With r²SCAN, we obtain for CaO8V2Zn3 (#166) (remark: doubtful: the run may have ended in a false, metastable or unconverged electronic or spin state) an ω_max(Γ) of the simulation cell of 733.1 cm⁻¹. Calculations on Sc6Al2CN (Fm-3m) with rev-vdW-DF2 (remark: doubtful: it includes the strain energy of another functional's geometry) yield a formation energy from the elements of -0.9 eV atom⁻¹. Calculations on C6HfSi5 (#146) with HSE06 yield a theoretical band gap Eg of 2.2 eV. With PET-OMAD-S (machine-learned potential), we obtain for W2Ru3Ag3 (Amm2) a bulk modulus of 200 GPa. With MACE-MPA-0 (machine-learned potential), we obtain for Au2Zn4GeSi (P-6m2) a formation energy from the elements of 0.1 eV atom⁻¹. With GGA-PBEsol, we obtain for AsB2Nb4Sn (#187) a volume per atom of 15 Å³/atom. Calculations on h-BN (strained +3% in shear between [1-100] and [0001]) with DD-r²SCANH yield a theoretical smallest direct gap of 7.216 eV. As measured, BN (hexagonal (layered), P63/mmc) has a smallest direct gap of 6.42 eV (film, 300 K, photocurrent excitation spectroscopy). With HSE06, we obtain for RuSn2 (#140) a DOS within ~0.2 eV of EF of 0.468 states/eV per atom. Calculations on Ba2AuAs (R-3m) with LDA (VWN) (remark: doubtful) yield a hole effective mass (harmonic mean over directions) of 0.776 m_e. With MGGAC, we obtain for AgCl2K (#115) a theoretical smallest direct gap of 2.224 eV. Calculations on KCoO2 (P4/nmm) (+2% biaxial strain in the (001) plane, other dimensions held) with HSE06 (remark: not the ground state) yield a wavenumber of the lowest-lying optical phonon at the Brillouin zone centre (negative if imaginary) of 101.7 cm⁻¹. Calculations on Na2RbSe4Ta (#121) (under 8 GPa) with LC-ωPBE+SOC yield a theoretical band gap Eg of 7.2 eV.